DFT results

Within LDA, C15 TaV2 is found to have a volume of 14 Å³ per atom. When TaV2 (Fd-3m) is measured, the volume is 15.29 Å³/atom (diffraction).
Within PBE, Co3NiSi4 (space group P21) (+1.5% biaxial strain parallel to (100)) is found to have a longest distance from Co to its first shell of neighbours of 2.809 Å and a strain normal to the (100) plane of -1.220 %.
fcc iron (space group Fm-3m) was studied in r2SCAN (remark: not the ground state), where its density of states within about 0.2 eV of the Fermi level equals 0.812 states/eV per atom, its mean Fermi velocity equals 4.355 10⁵ m/s, its spin polarisation near the Fermi level equals -68.32 % and its largest spin moment on one atom equals 2.863 μB. Experiment gives it an ordered moment of 0.7 μB (γ (fcc), for Fe, approximate, metastable γ-Fe at low temperature).
Within HSEsol, ordered Ge0.5Sn0.5O (space group P4mm) is found to have a calculated band gap of 1.1 eV.